Experimentally, BiFeO3 (R3c) at ambient pressure has a density of 8.4 g/cm³. Experimentally, BiFeO3 (rhombohedrally distorted perovskite, R3c) at ambient pressure has a = 5.578, c = 13.868 Å (hexagonal setting). With GGA-PBEsol, we obtain for rhombohedral bismuth iron oxide (No. 161) (at 10 GPa) a lattice constant a of 5.461 Å, a lattice constant c of 13.04 Å, a density of 9.258 g/cm³, a mean distance to the nearest neighbour of 1.991 Å, a shortest distance from Fe to its first shell of neighbours of 1.907 Å and a longest distance from Fe to its first shell of neighbours of 2.039 Å. Calculations on N8Nb5Ta2V (No. 156) (at 6 GPa) with r²SCAN yield a lattice constant a of 3.114 Å, a lattice constant c of 23.71 Å, a density of 8.249 g/cm³, a mean distance to the nearest neighbour of 1.942 Å, a shortest distance from V to its first shell of neighbours of 1.838 Å and a longest distance from V to its first shell of neighbours of 1.903 Å. With PBE+U, we obtain for NiO5Sc2Sr (No. 140) a lattice constant a of 6.140 Å and a lattice constant c of 11.21 Å. With GGA-PBE, we obtain for AuPd (No. 166) a lattice constant a of 2.881 Å, a lattice constant c of 13.98 Å, a density of 15.04 g/cm³, a mean distance to the nearest neighbour of 2.863 Å, a shortest distance from Pd to its first shell of neighbours of 2.863 Å and a longest distance from Pd to its first shell of neighbours of 2.881 Å. Calculations on F4LiMgRb (No. 123) with GGA-PBEsol yield a lattice constant a of 3.897 Å, a lattice constant c of 6.858 Å, a density of 3.073 g/cm³, a mean distance to the nearest neighbour of 2.114 Å, a shortest distance from Li to its first shell of neighbours of 1.948 Å and a longest distance from Li to its first shell of neighbours of 1.948 Å. Calculations on TaNbO5 (Pmn21) with GGA-PBE yield a lattice constant a of 3.860 Å, a lattice constant b of 3.948 Å, a lattice constant c of 13.06 Å, a density of 5.904 g/cm³, a mean distance to the nearest neighbour of 1.887 Å and a shortest distance from Ta to its first shell of neighbours of 1.858 Å. Experimentally, unstrained SrHfO3 (perovskite) has a density of 7.74 g/cm³ (from unit-cell volume). With GGA-PBE, we obtain for SrHfO3 (Imma) (+1.5% biaxial strain in the (001) plane) a lattice constant a of 5.934 Å, a lattice constant b of 8.332 Å, a lattice constant c of 5.796 Å, a density of 7.280 g/cm³, a mean distance to the nearest neighbour of 2.194 Å and a shortest distance from O to its first shell of neighbours of 2.102 Å. Calculations on Ge2Pt2Th (No. 139) with r²SCAN yield a lattice constant a of 4.416 Å, a lattice constant c of 9.852 Å, a density of 13.27 g/cm³ and a mean distance to the nearest neighbour of 2.659 Å. Calculations on Ba2BiTaO6 (P4/mmm) (at 4 GPa) with GGA-PBE yield a lattice constant a of 4.279 Å, a lattice constant c of 8.595 Å, a density of 8.025 g/cm³, a mean distance to the nearest neighbour of 2.251 Å, a shortest distance from O to its first shell of neighbours of 1.928 Å and a longest distance from O to its first shell of neighbours of 2.140 Å. With GGA-PBEsol, we obtain for Br2N2Sr2Ti (No. 139) (-0.8% uniaxial strain along [001]) a lattice constant a of 4.110 Å, a lattice constant c of 16.09 Å, a density of 5.021 g/cm³, a mean distance to the nearest neighbour of 2.427 Å, a shortest distance from N to its first shell of neighbours of 2.055 Å and a longest distance from N to its first shell of neighbours of 2.055 Å. Calculations on ReSe4W (No. 187) with rev-vdW-DF2 yield a lattice constant a of 3.308 Å, a lattice constant c of 12.93 Å, a density of 9.296 g/cm³ and a mean distance to the nearest neighbour of 2.540 Å. Calculations on Ti3Ni3Al2 (Pm) (-1% biaxial strain in the (001) plane) with GGA-PBEsol yield a lattice constant a of 5.008 Å, a lattice constant b of 4.128 Å, a lattice constant c of 5.328 Å, a density of 5.887 g/cm³, a mean distance to the nearest neighbour of 2.482 Å and a shortest distance from Al to its first shell of neighbours of 2.477 Å. Measurements on unstrained As3RbZn4 (P4/mmm) find a = 4.171, c = 10.355 Å (200 K, diffraction). With GGA-PBE, we obtain for As3RbZn4 (No. 123) (+0.75% biaxial strain in the (001) plane) a lattice constant a of 4.247 Å, a lattice constant c of 10.43 Å, a density of 5.045 g/cm³, a mean distance to the nearest neighbour of 2.698 Å, a shortest distance from Zn to its first shell of neighbours of 2.529 Å and a longest distance from Zn to its first shell of neighbours of 2.677 Å. When unstrained SiO2 (phase not stated) is measured, the density is 2.65 g/cm³ (crystalline). With GGA-PBEsol, we obtain for SiO2 (Fddd) (+0.5% biaxial strain in the (001) plane) a lattice constant a of 4.762 Å, a lattice constant b of 9.531 Å, a lattice constant c of 14.71 Å, a density of 2.390 g/cm³, a mean distance to the nearest neighbour of 1.618 Å and a shortest distance from Si to its first shell of neighbours of 1.613 Å. Calculations on Na3VO4 (trisodium orthovanadate) (No. 31) with PBE+U yield a lattice constant a of 7.129 Å, a lattice constant b of 6.166 Å and a lattice constant c of 5.642 Å. Experimentally, unstrained Os (hcp, P63/mmc) has a density of 22.48 g/cm³ (298 K). Experimentally, unstrained Os (hexagonal, P63/mmc) has a = 2.736, c = 4.319 Å (291 K). With GGA-PBEsol, we obtain for hexagonal close-packed osmium (+0.75% biaxial strain in the (0001) plane) a lattice constant a of 2.750 Å, a lattice constant c of 4.293 Å, a density of 22.47 g/cm³, a mean distance to the nearest neighbour of 2.670 Å, a shortest distance from Os to its first shell of neighbours of 2.670 Å and a longest distance from Os to its first shell of neighbours of 2.750 Å. Calculations on PbSb2Ti (No. 160) (-2.4% uniaxial strain along [0001]) with GGA-PBE yield a lattice constant a of 4.672 Å, a lattice constant c of 23.09 Å, a density of 5.691 g/cm³, a mean distance to the nearest neighbour of 2.748 Å, a shortest distance from Sb to its first shell of neighbours of 2.607 Å and a longest distance from Sb to its first shell of neighbours of 2.742 Å. Calculations on As2Ca2OSr2 (No. 35) (+2% biaxial strain in the (100) plane) with r²SCAN yield a lattice constant a of 6.566 Å, a lattice constant b of 16.23 Å, a lattice constant c of 6.815 Å, a density of 3.854 g/cm³, a mean distance to the nearest neighbour of 2.690 Å and a shortest distance from Sr to its first shell of neighbours of 2.433 Å. With GGA-PBEsol, we obtain for Sn5GeSi4 (R3m) (+2% biaxial strain in the (11-20) plane) a lattice constant a of 4.261 Å, a lattice constant c of 53.83 Å, a density of 4.668 g/cm³, a mean distance to the nearest neighbour of 2.571 Å, a shortest distance from Ge to its first shell of neighbours of 2.443 Å and a longest distance from Ge to its first shell of neighbours of 2.557 Å. Calculations on AuLiO (No. 70) (at 10 GPa) with GGA-PBE yield a lattice constant a of 7.630 Å, a lattice constant b of 7.876 Å, a lattice constant c of 9.478 Å, a density of 10.26 g/cm³, a mean distance to the nearest neighbour of 1.970 Å and a shortest distance from Au to its first shell of neighbours of 2.082 Å. With r²SCAN, we obtain for HfN3NbZr (No. 107) (+2% biaxial strain in the (110) plane) a lattice constant a of 3.199 Å, a lattice constant c of 13.91 Å, a density of 9.444 g/cm³, a mean distance to the nearest neighbour of 2.215 Å, a shortest distance from Nb to its first shell of neighbours of 2.239 Å and a longest distance from Nb to its first shell of neighbours of 2.399 Å. With GGA-PBEsol, we obtain for TiSiC2 (P63mc) (+0.8% uniaxial strain along [0001]) a lattice constant a of 3.219 Å, a lattice constant c of 10.37 Å, a density of 3.568 g/cm³, a mean distance to the nearest neighbour of 1.919 Å, a shortest distance from C to its first shell of neighbours of 1.885 Å and a longest distance from C to its first shell of neighbours of 2.111 Å. With GGA-PBEsol, we obtain for GeN4Sn2Zn (No. 82) (-1.6% biaxial strain in the (001) plane) a lattice constant a of 4.878 Å, a lattice constant c of 9.327 Å, a density of 6.456 g/cm³, a mean distance to the nearest neighbour of 1.989 Å, a shortest distance from Sn to its first shell of neighbours of 2.110 Å and a longest distance from Sn to its first shell of neighbours of 2.293 Å. In experiments on unstrained MnSe (cubic, Fm-3m), the density is 5.59 g/cm³ (288 K). Calculations on MnSe (manganese monoselenide) (No. 166) (+0.75% biaxial strain in the (0001) plane) with GGA-PBEsol yield a lattice constant a of 3.782 Å, a lattice constant c of 9.080 Å, a density of 5.930 g/cm³, a mean distance to the nearest neighbour of 2.657 Å, a shortest distance from Se to its first shell of neighbours of 2.657 Å and a longest distance from Se to its first shell of neighbours of 2.657 Å.